First-principles data

- Pt3TeSSe4 (P3m1): r2SCAN+D3(BJ) lattice constant a 3.755 Å, lattice constant c 15.56 Å, density 9.268 g/cm³, mean distance to the nearest neighbour 2.519 Å
- C6H2Br4 (P21/c): HSE06+D3(BJ) computed band gap 4.32 eV
- BaAg2Ge2 (I4/mmm), +2.4% axial strain along [100] at fixed cross-section: MVS computed band gap 0.00 eV
- Y3RuSn3Ge2 (P-62m): PBEsol volume 21.8 Å³ per atom
- LiTiNO (Pmmn): DD-RSH-CAM computed smallest direct gap 2.582 eV
- TiMo3S2Se6 (P3m1): rev-vdW-DF2 volume 20.1 Å³ per atom
- Pt2Pd8MgInGe2 (I4/mmm), +2.4% equibiaxial strain in (001): MS-B86bl computed band gap 0.00 eV
- Mg3Pb3Cu4In4 (Cm), Cm order with 38% unlike pairs: PBEsol (remark: doubtful) energy relative to the C2/m order with 100% unlike pairs 14.64 meV/atom
- La2Hf2O5Se2 (I4/mmm): r2SCAN volume 18.4 Å³ per atom
- Ag3P11 (Cm): MN15-L onset of strong absorption (10 per μm) 2.137 eV, reflectance at 589 nm 35.11 %, refractive index at 589 nm 3.857, extinction coefficient at 589 nm 0.432, refractive index at 193 nm 1.928, extinction coefficient at 193 nm 2.171
- Rh2CoSn (I4/mmm): PBEsol energy of formation -0.21 eV per atom
- tetragonal CsO2 (I4/mmm): r2SCAN (remark: without LO-TO splitting) top optical phonon 1192 cm⁻¹ [experimental value: highest zone-centre phonon 1136 cm⁻¹ (single crystal, Raman)]